According to PBEsol, ordered Rh3Al2.5Ga1.5 (space group Pm) has a ΔH_f of -0.81 eV/atom.

At the r2SCAN level, Zr2MnCu (space group I4/mmm) shows an average volume per atom of 16.6 Å3/atom.

In experiments on unstrained TaO2 (I41/a), the volume is 11.31 Å³/atom (diffraction). At the PBEsol level, rutile-type TaO2 (+0.75% uniaxial strain along [100]) shows an average volume per atom of 11.7 Å3/atom.

At the WC level, Pd3 Rh2 (space group R-3m) (-0.8% uniaxial strain along [1-100]) shows a density of electronic states g(E) within roughly 0.2 eV on either side of the Fermi level of 1.712 states/eV per atom.

According to SevenNet-0 (machine-learned potential), Cu2 Ge1 Hg1 S2 Se2 (space group Fmm2) has a ΔH_f of -0.27 eV/atom.

According to r2SCAN, Al1 Ga1 In6 N8 (space group P3m1) has an average volume per atom of 14.3 Å3/atom.

According to MACE-MPA-0 (machine-learned potential), Ni2In-type MnFeGe (space group P63/mmc) (+3% uniaxial strain along [1-100]) has a strain energy per atom of 3.941 meV/atom and a uniaxial stress (tension positive) of 2.919 GPa.

At the PBEsol level, Ag1 Mo4 (space group I4/m) shows a minimum optical phonon frequency ω_min at the Γ point (imaginary modes negative) of 135.2 cm^-1.